Computed values

With optB86b-vdW, we obtain for cubic Laves phase LaPt$_{2}$ a formation energy of -1.10 eV/atom.

With r²SCAN, we obtain for wüstite (ferrous oxide) a volume of 9.7 Å³/atom. Measurements on it find a volume of 10.12 Å³/atom (298 K, diffraction).

Calculations on ottemannite ditin trisulfide with PBE+D3 yield a volume of 23.0 Å³/atom. Measurements on Sn2S3 (Pnma) find a volume of 23.28 Å³/atom (diffraction).

With optB86b-vdW, we obtain for monoclinic HfO2 (space group P21/c) a volume of 11.5 Å³/atom. Experimentally, HfO2 (P21/c) has a volume of 11.53 Å³/atom (diffraction).

Calculations on cubic lanthanum hexaboride (space group Pm-3m) with B3LYP yield a bulk modulus of 175 GPa. Measurements on it find a bulk modulus of 170 GPa (200 K, from elastic constants).

Calculations on tetragonal holmium orthophosphate (space group I4$_{1}$/amd) with PET-OMat, Reuss's bound at 300 K, on a structure that the potential relaxed and DFT didn't yield a bulk modulus of 130 GPa. In the lab, HoPO4 (I41/amd) shows a bulk modulus of 152 GPa (zircon, single crystal, 300 K, high-pressure single-crystal XRD).

Calculations on triclinic KSbSe$_{2}$ (space group P-1) with revPBE+D3 yield a lattice constant a of 6.349 Å, a lattice constant b of 6.331 Å, a lattice constant c of 12.380 Å, a cell angle α of 99.80 degrees, a cell angle β of 99.83 degrees and a cell angle γ of 102.92 degrees.

With GGA-PBE, we obtain for tetragonal zirconium silicon sulfide (space group P4/nmm) a longitudinal speed of sound of 7.06 km/s, a transverse speed of sound of 4.24 km/s and a Debye temperature of 538 K.

Calculations on wurtzite indium(III) nitride with revPBE+D3 yield a volume of 15.7 Å³/atom. As measured, InN (P63mc) has a volume of 15.39 Å³/atom (diffraction).

With r2SCANh, we obtain for monazite-type lead(II) chromate a calculated band gap of 2.79 eV. In the lab, PbCrO4 (P21/c) shows a band gap of 2.3 eV (monazite, monoclinic P21/n, optical absorption).

With r²SCAN, we obtain for rutile-type chromium(IV) oxide a lattice constant a of 4.405 Å. Measurements on it find a = 4.41, c = 2.91 Å (tetragonal).

With revPBE, we obtain for orthorhombic Cs$_{2}$Sb (space group Pnma) (remark: it relaxed far from the starting structure) a calculated band gap of 0.14 eV.